Calculations on La2Si2O7 (lanthanum disilicate) (Fd-3m, no. 227) with MACE-MPA-0+D3(BJ) (machine-learned potential) yield a bulk modulus B of 207 GPa.

Calculations on Ag5CuSn2 (Pm) (+3% biaxial strain in the (001) plane) with PET-OMat-S (machine-learned potential) yield an elastic strain energy of 5.186 meV per atom and an average in-plane normal stress (+ tensile, − compressive) of 1.803 GPa.

Calculations on AlC2Zr3 MAX phase (P6_3/mmc, no. 194) with PBEsol+SOC yield a calculated energy gap of 0.0 eV.

Calculations on Ba2ScTaO6 (Amm2) with DFT (PBE) (remark: doubtful) yield a harmonic average of the effective mass of holes over crystal directions of 1.624 m0.

Calculations on La2O6W (Ccce, no. 68) with DFT-LDA yield a calculated energy gap of 2.9 eV.

With PBE+U, we obtain for MnNb2O7 (Cm, no. 8) a heat of formation of -2.6 eV/atom.

With MACE-MPA-0 (machine-learned potential), we obtain for PbCdTe2 (P-6m2) (remark: doubtful: it includes the strain energy of another functional's geometry) a heat of formation of -0.3 eV/atom.

Calculations on F2HNaZn (Pmmm, no. 47) with SevenNet-0 (machine-learned potential) yield a heat of formation of -1.6 eV/atom.

Calculations on NbRu4TaTi2 (Pmmm, no. 47) with WC yield a density of electronic states g(E) within roughly 0.2 eV on either side of the Fermi level of 0.804 states/eV per atom.

With PBE+U, we obtain for MgCoO2 (Pmn21) (remark: not the ground state; doubtful) a harmonic average of the effective mass of holes over crystal directions of 1.151 m0.

Calculations on CdS2Zn (R3m, no. 160) (applied [11-20]–[1-100] shear of +3.38%) with HSE06@PBE yield a calculated lowest direct band-gap energy E_dir of 2.140 eV.

With HSE06@PBE, we obtain for an isolated sheet of GeS (germanium monosulfide) (same cell size and shape as GeSe) a CBM depth below vacuum of 3.3 eV.

With r2SCAN meta-GGA, we obtain for Hf2O8TiZr (R3m, no. 160) (under 4 GPa pressure) a conduction-band effective mass of 2.68 m0.

With DFT (PBE), we obtain for Al3As3V2 (R32, no. 155) (ferromagnetic configuration) a calculated energy gap of 0.0 eV.

With DFT-LDA, we obtain for Si4VW (F222, no. 22) a cell volume per atom of 13 Å³/atom.

Calculations on Na3Sb (Pmm2) with DFT-LDA yield a density of electronic states g(E) within roughly 0.2 eV on either side of the Fermi level of 0.256 states/eV per atom and a ⟨v_F⟩ of 6.770 10⁵ m/s.

With HSE06@PBE, we obtain for O8Si3Sn (C2/m, no. 12) (-3% biaxial strain in (010), no Poisson relaxation) a calculated lowest direct band-gap energy E_dir of 6.212 eV.

With DFT-LDA, we obtain for C2SiZr (P6_3mc, no. 186) (remark: doubtful) a mean clamped-ion dielectric constant of 14.61 and a directionally averaged long-wavelength refractive index of 3.823.

Calculations on AsHLiO10P3 (C2, no. 5) with DFT (PBEsol) yield a heat of formation of -1.9 eV/atom.

With DFT (PBEsol), we obtain for GeMg4O12Si2Sn (P1, no. 1) (+2% biaxial strain in (100), no Poisson relaxation) a calculated lowest direct band-gap energy E_dir of 2.762 eV.

Calculations on AlAsInSb (R3m, no. 160) (applied [0001]–[11-20] shear of +6.75%) with DFT (PBE) yield a calculated energy gap of 0.0 eV.

With RPBE, we obtain for Ti2Zr2MoC5 (R3m) (remark: doubtful: it includes the strain energy of another functional's geometry) a heat of formation of -0.7 eV/atom.

Calculations on LuTa3O9 (P21/m) (-1.5% biaxial strain in the (100) plane) with DFT (PBEsol) yield an elastic strain energy of 5.713 meV per atom and an average in-plane normal stress (+ tensile, − compressive) of -4.787 GPa.

With DFT (PBE), we obtain for Zn2TeS (P4/mmm) a density of electronic states g(E) within roughly 0.2 eV on either side of the Fermi level of 0.297 states/eV per atom and a ⟨v_F⟩ of 5.490 10⁵ m/s.

With GW (G0W0 from PBE), we obtain for α-zirconium nitride iodide a calculated energy gap of 2.6 eV.

Calculations on HfO8Ti3 (Pm, no. 6) with r2SCAN meta-GGA yield a calculated energy gap of 3.4 eV.

Calculations on SnHf3O8 (Immm) with MACE-MPA-0 (machine-learned potential) yield a heat of formation of -3.2 eV/atom.

With HSE06@PBE, we obtain for Al4As7Ga4Sb (Pm, no. 6) (under uniaxial strain of -1% in the [001] direction) a calculated energy gap of 1.2 eV.

Calculations on MgO2Zn (P3m1, no. 156) with r2SCAN meta-GGA (remark: doubtful: it includes the strain energy of another functional's geometry) yield a relative energy E_rel (reference: P-3m1 ordering) of -1.162 meV per atom.

Calculations on FeNi (R-3m, no. 166) with DFT (PBEsol) yield a density of electronic states g(E) within roughly 0.2 eV on either side of the Fermi level of 0.914 states/eV per atom, a spin polarization around the Fermi energy of -60.90 % and a maximum spin magnetic moment on a single atom of 2.530 μB. When Fe0.5Ni0.5 (alloy, Fm-3m) is measured, the ordered moment is 2.54 μB (single crystal, for Fe, 300 K, disordered, neutron scattering).

Calculations on chalcopyrite-type CuN2P with DFT-LDA yield a cell parameter a of 4.372 Å, a unit-cell edge length c of 7.745 Å, a density of 5.497 g/cm^3 and a mean nearest-neighbour distance of 1.745 Å. In the lab, it shows a = 4.503, c = 7.616 Å (powder X-ray diffraction).

With SevenNet-l3i5+D3(BJ) (machine-learned potential), we obtain for PBr3 (P63) a G_VRH of 4.01 GPa, an isotropic Young's modulus in the Voigt–Reuss–Hill (VRH) scheme of 10.26 GPa, a C11 of 13.20 GPa, a C12 of 4.39 GPa, a C13 of 5.99 GPa and a C33 of 10.47 GPa.